{"compound": "KSb2F11", "space_group": "P-1, no. 2", "method": "HSE", "theoretical band gap [eV]": 6.86}
{"compound": "PdRhMgAs", "space_group": "P4/nmm, no. 129", "method": "the learned potential PET-MAD, at its own relaxed structure and not DFT's", "volume in a learned potential, at its own relaxed structure [Å³ per atom]": 15.21, "formation energy in a learned potential, at its own relaxed structures [eV per atom]": -0.506, "energy above rivals in a learned potential, at its own relaxed structures [meV per atom]": 165}
{"compound": "BaN2", "space_group": "Pa-3, no. 205", "method": "GGA-PBE", "theoretical least direct gap [eV]": 0.28}
{"compound": "HfZnCs2S4", "space_group": "Fddd, no. 70", "method": "GGA-PBE", "volume [Å³/atom]": 34.6}
{"compound": "In3Mn5Ca2", "space_group": "I4/mmm, no. 139", "method": "r²SCAN", "formation energy [eV/atom]": -0.19}
{"compound": "Zr6CrI12", "space_group": "R-3, no. 148", "method": "r2SCAN+rVV10", "volume [Å³/atom]": 34.0}
{"compound": "B4Se3S3", "space_group": "P63/m, no. 176", "method": "HSE", "theoretical band gap [eV]": 2.51}
{"compound": "Cs2Pa(O2)F5", "space_group": "C2/c", "method": "r2SCAN+rVV10", "volume [Å³/atom]": 18.1}
{"compound": "RbB2O3F", "space_group": "P3", "method": "r²SCAN", "volume [Å³/atom]": 12.7}
{"compound": "BiSn3Na3Sb2", "space_group": "P63mc, no. 186", "method": "r²SCAN", "density [g/cm³]": 5.00, "energy above competing phases [meV/atom]": 11, "cohesive energy [eV/atom]": 2.55, "states at Fermi level [per eV per atom]": 0.04}
{"compound": "2H-MoTe2", "space_group": "P63/mmc", "method": "r²SCAN", "bulk modulus [GPa]": 27, "experimental value": "bulk modulus = 39.4 GPa (by x-ray diffraction under pressure, on a powder)"}
{"compound": "CoIr2Pd2", "space_group": "R-3m", "method": "r²SCAN", "volume [Å³/atom]": 13.9}